Calculated properties

- tetragonal LiInS2 (P-4m2): LDA volume per atom 21.4 Å³/atom [experiment: LiInS2 (Pna21): volume 22.43 Å³/atom (diffraction)]